1. In4GaAs5 (I-4m2, #119), (100) facet, 4.2 Å film: HSE06 theoretical minimum direct band gap 1.810 eV; vs experiment: In0.8Ga0.2As (alloy, zinc blende, F-43m): band gap 0.55 eV (film, 77 K, photoluminescence)
2. alpha-cristobalite germanium dioxide (P4_12_12, #92): PBEsol theoretical minimum direct band gap 3.376 eV; vs experiment: GeO2 (rutile, P42/mnm): band gap 4.68 eV (10 K, optical absorption)
3. CdZnO2 (Pna2_1, #33), (010) facet, 10.3 Å film: HSEsol theoretical minimum direct band gap 2.017 eV
4. lanthanum disilicate (La2Si2O7) (C2/m, #12), (110) facet, 17.0 Å film: HSE06 theoretical minimum direct band gap 5.356 eV
5. RuAsSe (P2_1, #4), (100) facet, 11.2 Å film: r²SCAN+rVV10 theoretical minimum direct band gap 0.353 eV
6. thallium gallium diselenide (TlGaSe2) (I4/mcm, #140): evGW0@PBEsol theoretical minimum direct band gap 1.162 eV
7. GaAl4As3Sb2 (I-4m2, #119), (100) facet, 8.3 Å film: HISS theoretical minimum direct band gap 2.029 eV
8. In2PBi (I-42d, #122), (110) facet, 6.7 Å film: GW (G0W0@r²SCAN) theoretical minimum direct band gap 1.324 eV
9. Mg2Cd3Se2Te3 (Imm2, #44), (010) facet, 4.5 Å film: HSE06 theoretical minimum direct band gap 2.751 eV
10. CdO, (101) film, about 10 Å thick, with Hg for the outermost Cd: HISS theoretical minimum direct band gap 2.979 eV
11. BaLaNO (Pca2_1, #29), (100) facet, 3.7 Å film: HSE06 theoretical minimum direct band gap 1.298 eV
12. strontium zinc oxide (SrZnO2) (P3_121, #152), (10-10) facet, 6.5 Å film: HSE06 theoretical minimum direct band gap 3.404 eV; vs experiment: SrZnO2 (Pnma): band gap 3.95 eV (nanostructure, optical absorption edge)
13. Al2GeS (I-42d, #122), (110) facet, 7.9 Å film: HSE06 theoretical minimum direct band gap 1.421 eV
14. cuprous oxide (Cu2O) (Cmcm, #63), (100) facet, 5.5 Å film: r²SCAN+D4 theoretical minimum direct band gap 0.346 eV; vs experiment: bulk Cu2O (cuprite, Pn-3m): band gap 2.1 eV
15. RbK5As2 (P3m1, #156), (11-20) facet, 5.8 Å film: LDA (remark: doubtful: the gap is so narrow that the bands may be crossed or inverted) theoretical minimum direct band gap 0.077 eV
16. LaHCl2 (R3m, #160): HSE06+D3 theoretical minimum direct band gap 5.769 eV
17. Ca2ZrSnS6 (P2_1/c, #14), (010) facet, 3.5 Å film: PBE0@PBE theoretical minimum direct band gap 2.830 eV
18. GaAl4As4Sb (I-4m2), (100) surface, 6.1 Å film: HSE06 theoretical minimum direct band gap 0.950 eV
19. MgZnTe2, slab cut parallel to the (110) plane, about 11 Å thick, with Se for the outermost Te: HISS theoretical minimum direct band gap 2.966 eV
20. Y2Ge3N4O3 (P-42_1m, #113): HSE06 theoretical minimum direct band gap 4.059 eV
21. GeBiTe3 (P-31m), sheet, 2 layers: r²SCAN+D3(BJ) theoretical minimum direct band gap 1.177 eV
22. Ga2SnTe (I-42d, #122), (110) facet, 13.1 Å film: HISS+SOC theoretical minimum direct band gap 1.151 eV
23. MgZnS2 (P3m1, #156): mBEEF theoretical minimum direct band gap 3.322 eV
24. Ga2AlSb3 (Cmc2_1, #36), (100) facet, 6.5 Å film: HSEsol theoretical minimum direct band gap 1.577 eV